* SnSiO₄ (Cmmm): PET-OMat-S (machine-learned potential) mean phonon thermal conductivity κph at a temperature of 300 K 23.52 W/m·K, Tr(κL)/3 at room temperature with zero isotopic mass variance 24.38 W/m·K
* defect chalcopyrite cadmium indium telluride (I4̄), at 4 GPa: PET-MAD-S 1.6 (machine-learned potential) mean phonon thermal conductivity κph at a temperature of 300 K 2.529 W/m·K, κL (⊥ c, 300 K) 2.607 W/m·K, κph ∥ c at room temperature 2.375 W/m·K, Tr(κL)/3 at room temperature with zero isotopic mass variance 2.557 W/m·K [expt.: CdIn2Te4 (I-4) at ambient pressure: thermal conductivity = 1.2 W/(m K) (300 K)]
* indium gallium phosphide (In₃GaP₄) (P4̄3m): PET-MAD-S 1.6 (machine-learned potential) mean phonon thermal conductivity κph at a temperature of 300 K 44.83 W/m·K, Tr(κL)/3 at room temperature with zero isotopic mass variance 45.59 W/m·K
* InGaV2O8 (C2/m): PET-OMAD-S (machine-learned potential) mean phonon thermal conductivity κph at a temperature of 300 K 8.446 W/m·K, Tr(κL)/3 at room temperature with zero isotopic mass variance 8.464 W/m·K
* Ga3AlSb4 (P-43m), at 8 GPa: r2SCAN meta-GGA mean phonon thermal conductivity κph at a temperature of 300 K 30.27 W/m·K, Tr(κL)/3 at room temperature with zero isotopic mass variance 31.15 W/m·K
* aluminum gallium nitride (Al₃GaN₄) (P6₃mc): r2SCAN meta-GGA mean phonon thermal conductivity κph at a temperature of 300 K 126.2 W/m·K, κL (⊥ c, 300 K) 124.6 W/m·K, κph ∥ c at room temperature 129.4 W/m·K, Tr(κL)/3 at room temperature with zero isotopic mass variance 131.2 W/m·K
* Ga₂BP₃ (I4̄m2): PET-OMAD-S (machine-learned potential) (remark: doubtful) mean phonon thermal conductivity κph at a temperature of 300 K 46.80 W/m·K, κL (⊥ c, 300 K) 53.09 W/m·K, Tr(κL)/3 at room temperature with zero isotopic mass variance 49.49 W/m·K
* Li₂Ba₂PAs (P6̄m2): r2SCAN meta-GGA mean phonon thermal conductivity κph at a temperature of 300 K 2.301 W/m·K, κL (⊥ c, 300 K) 2.434 W/m·K, Tr(κL)/3 at room temperature with zero isotopic mass variance 2.326 W/m·K
* GaAl₆BN₈ (F4̄3m), at 4.5 GPa: PET-MAD-S 1.6 (machine-learned potential) mean phonon thermal conductivity κph at a temperature of 300 K 54.15 W/m·K, Tr(κL)/3 at room temperature with zero isotopic mass variance 55.86 W/m·K
* chalcopyrite GaAlAs₂: PET-OMat-S (machine-learned potential) mean phonon thermal conductivity κph at a temperature of 300 K 31.79 W/m·K, κL (⊥ c, 300 K) 32.91 W/m·K, κph ∥ c at room temperature 29.55 W/m·K, Tr(κL)/3 at room temperature with zero isotopic mass variance 32.16 W/m·K [expt.: Al0.5Ga0.5As (alloy, F-43m): thermal conductivity = 11 W/(m K) (alloy)]
* C40 chromium disilicide, at 10 GPa: PET-OMat-S (machine-learned potential) mean phonon thermal conductivity κph at a temperature of 300 K 27.21 W/m·K, κL (⊥ c, 300 K) 25.58 W/m·K, κph ∥ c at room temperature 30.46 W/m·K, Tr(κL)/3 at room temperature with zero isotopic mass variance 28.58 W/m·K [expt.: CrSi2 (P6222) at ambient pressure: thermal conductivity = 6.28 W/(m K), thermal conductivity = 10.5 W/(m K) (single crystal, in the basal plane, 300 K, less the electrons' part), thermal conductivity = 14.5 W/(m K) (single crystal, along c, 300 K, less the electrons' part)]
* Ga₃NP₂ (C222): PET-OMAD-S+D3(BJ) (machine-learned potential) mean phonon thermal conductivity κph at a temperature of 300 K 48.06 W/m·K, Tr(κL)/3 at room temperature with zero isotopic mass variance 50.00 W/m·K
* gallium aluminum antimonide (GaAl₄Sb₅) (Imm2): PET-MAD-S 1.6 (machine-learned potential) mean phonon thermal conductivity κph at a temperature of 300 K 31.22 W/m·K, Tr(κL)/3 at room temperature with zero isotopic mass variance 31.74 W/m·K
* GaAlBP3 (P3m1), at 16 GPa: PET-MAD-S 1.6 (machine-learned potential) mean phonon thermal conductivity κph at a temperature of 300 K 53.64 W/m·K, κL (⊥ c, 300 K) 64.24 W/m·K, κph ∥ c at room temperature 32.44 W/m·K, Tr(κL)/3 at room temperature with zero isotopic mass variance 55.96 W/m·K
* Zn₃Se₂Te (I4̄m2): PET-OMat-S+D3(BJ) (machine-learned potential) (remark: doubtful) mean phonon thermal conductivity κph at a temperature of 300 K 10.72 W/m·K, κL (⊥ c, 300 K) 11.87 W/m·K, Tr(κL)/3 at room temperature with zero isotopic mass variance 11.12 W/m·K
* MgZn2S3 (P31m): PET-OMAD-S+D3(BJ) (machine-learned potential) mean phonon thermal conductivity κph at a temperature of 300 K 12.35 W/m·K, κL (⊥ c, 300 K) 12.58 W/m·K, κph ∥ c at room temperature 11.90 W/m·K, Tr(κL)/3 at room temperature with zero isotopic mass variance 12.79 W/m·K
* Hg4Se3S (P-43m): DFT (PBEsol) (remark: doubtful; metallic, and in good metals electrons carry most of the heat; the lattice part leaves out scattering by electrons, so may be too high) mean phonon thermal conductivity κph at a temperature of 300 K 0.848 W/m·K, Tr(κL)/3 at room temperature with zero isotopic mass variance 0.850 W/m·K
* magnesium zinc oxide (MgZnO₂) (P4/nmm), -1.5% uniaxial strain along [100]: r2SCAN meta-GGA mean phonon thermal conductivity κph at a temperature of 300 K 16.14 W/m·K, κL (⊥ c, 300 K) 18.10 W/m·K, κph ∥ c at room temperature 12.22 W/m·K, Tr(κL)/3 at room temperature with zero isotopic mass variance 16.50 W/m·K
* Cd2SnO4 (Pbam), +2.25% uniaxial strain along [001]: PET-MAD-S 1.6+D3(BJ) (machine-learned potential) mean phonon thermal conductivity κph at a temperature of 300 K 6.565 W/m·K, Tr(κL)/3 at room temperature with zero isotopic mass variance 6.637 W/m·K
* gallium aluminum nitride (GaAl₂N₃) (P3m1), at 1.5 GPa: PET-OMAD-S (machine-learned potential) mean phonon thermal conductivity κph at a temperature of 300 K 135.3 W/m·K, κL (⊥ c, 300 K) 159.5 W/m·K, κph ∥ c at room temperature 86.97 W/m·K, Tr(κL)/3 at room temperature with zero isotopic mass variance 142.7 W/m·K
* barium monotelluride (BaTe) (Pm3̄m), at 3 GPa: r2SCAN meta-GGA mean phonon thermal conductivity κph at a temperature of 300 K 3.458 W/m·K, Tr(κL)/3 at room temperature with zero isotopic mass variance 3.506 W/m·K
* hexagonal boron nitride, +1% uniaxial strain along [11-20]: r²SCAN+rVV10 (remark: doubtful: two programs disagree under rev-vdW-DF2) mean phonon thermal conductivity κph at a temperature of 300 K 291.7 W/m·K, κph ∥ c at room temperature 8.547 W/m·K, Tr(κL)/3 at room temperature with zero isotopic mass variance 351.7 W/m·K [expt.: unstrained BN (P63/mmc): thermal conductivity = 4.8 W/(m K) (along c, 295 K, time-domain thermoreflectance); unstrained BN (hexagonal, P63/mmc): thermal conductivity = 57 W/(m K) (ceramic, 298 K)]
* chalcopyrite BeGeN₂, -0.8% biaxial strain in the (100) plane: PET-MAD-S 1.6 (machine-learned potential) mean phonon thermal conductivity κph at a temperature of 300 K 80.77 W/m·K, κL (⊥ c, 300 K) 79.79 W/m·K, κph ∥ c at room temperature 82.74 W/m·K, Tr(κL)/3 at room temperature with zero isotopic mass variance 98.84 W/m·K
* B₂PSb (R3m), +1.5% biaxial strain in the (0001) plane: PET-OMat-S (machine-learned potential) mean phonon thermal conductivity κph at a temperature of 300 K 111.7 W/m·K, κL (⊥ c, 300 K) 112.7 W/m·K, κph ∥ c at room temperature 109.7 W/m·K, Tr(κL)/3 at room temperature with zero isotopic mass variance 124.6 W/m·K
* mercury zinc sulfide (HgZn₃S₄) (P3m1): PET-OMAD-S (machine-learned potential) mean phonon thermal conductivity κph at a temperature of 300 K 3.461 W/m·K, κL (⊥ c, 300 K) 4.345 W/m·K, κph ∥ c at room temperature 1.691 W/m·K, Tr(κL)/3 at room temperature with zero isotopic mass variance 3.612 W/m·K
* CdZn5Se6 (P3m1): PET-OMat-S+D3(BJ) (machine-learned potential) mean phonon thermal conductivity κph at a temperature of 300 K 5.233 W/m·K, κL (⊥ c, 300 K) 5.915 W/m·K, κph ∥ c at room temperature 3.870 W/m·K, Tr(κL)/3 at room temperature with zero isotopic mass variance 5.389 W/m·K [expt.: CdZn5Se6 (alloy, F-43m): thermal conductivity = 3.946 W/(m K) (295 K, photopyroelectric diffusivity and effusivity)]
* barium gold tin selenide (BaAu₂SnSe₄) (I222): r2SCAN meta-GGA (remark: doubtful) mean phonon thermal conductivity κph at a temperature of 300 K 0.638 W/m·K, Tr(κL)/3 at room temperature with zero isotopic mass variance 0.641 W/m·K
* CuSiSbS (R3m): DFT (PBEsol) (remark: doubtful: two programs disagree under PBEsol) mean phonon thermal conductivity κph at a temperature of 300 K 14.63 W/m·K, κL (⊥ c, 300 K) 15.55 W/m·K, Tr(κL)/3 at room temperature with zero isotopic mass variance 14.86 W/m·K
* CuAu-ordered GaAlN₂ (P4̄m2): DFT (PBEsol) (remark: doubtful: two programs disagree under PBEsol) mean phonon thermal conductivity κph at a temperature of 300 K 132.8 W/m·K, κph ∥ c at room temperature 106.7 W/m·K
* barium zinc oxide (BaZnO₂) (R3̄m): r2SCAN meta-GGA mean phonon thermal conductivity κph at a temperature of 300 K 7.747 W/m·K, κL (⊥ c, 300 K) 6.744 W/m·K, κph ∥ c at room temperature 9.753 W/m·K, Tr(κL)/3 at room temperature with zero isotopic mass variance 7.811 W/m·K
* Zn₂SSe (P3m1), +0.5% biaxial strain in the (0001) plane: PET-OMAD-S (machine-learned potential) mean phonon thermal conductivity κph at a temperature of 300 K 16.26 W/m·K, κL (⊥ c, 300 K) 17.35 W/m·K, κph ∥ c at room temperature 14.07 W/m·K, Tr(κL)/3 at room temperature with zero isotopic mass variance 17.01 W/m·K
* Cd₃Hg₃S₄Te₂ (P3m1): PET-OMat-S (machine-learned potential) mean phonon thermal conductivity κph at a temperature of 300 K 0.831 W/m·K, κL (⊥ c, 300 K) 0.943 W/m·K, κph ∥ c at room temperature 0.605 W/m·K, Tr(κL)/3 at room temperature with zero isotopic mass variance 0.837 W/m·K